[rev-vdW-DF2] monoclinic Ca2YAgSe4 [P2/m, #10]: average volume per atom = 25 Å³ per atom
[DFT (r2SCAN)] cubic HfFeIrIn [F-43m, #216], -2.4% (110) biaxial strain: average volume per atom = 15 Å³ per atom
[SevenNet-0 (machine-learned potential)] stannite-type CuMn2InSe4, -1.5% (001) biaxial strain: average volume per atom = 25 Å³ per atom
[DFT (r2SCAN)] AuInSTe [I212121]: average volume per atom = 28 Å³ per atom
[hybrid DFT (HSE06)] CaBi2SnO6 [R3], +0.5% uniaxial strain along [11-20]: average volume per atom = 15 Å³ per atom
[vdW-DF2] cubic Fr4ClBr3 [Pm-3m, #221]: average volume per atom = 52 Å³ per atom
[DFT-PBEsol] orthorhombic Hf2TaNbGe2 [Immm, #71]: average volume per atom = 18 Å³ per atom
[r²SCAN+rVV10] monoclinic CaNi3ZnAl [P2/m, #10], under uniaxial strain of -0.5% in the [100] direction: average volume per atom = 15 Å³ per atom
[DFT (r2SCAN)] cubic CaMgLaGa [F-43m, #216]: average volume per atom = 28 Å³ per atom
[hybrid DFT (HSE06)] monoclinic Nb4Cu [C2/m, #12]: average volume per atom = 17 Å³ per atom
[BEEF-vdW] trigonal LaLu2NO2 [P-3m1, #164]: average volume per atom = 15 Å³ per atom
[r²SCAN+D4] layered antiperovskite Li7O2Br3: average volume per atom = 14 Å³ per atom [experimental value: volume 14.66 Å³/atom (diffraction)]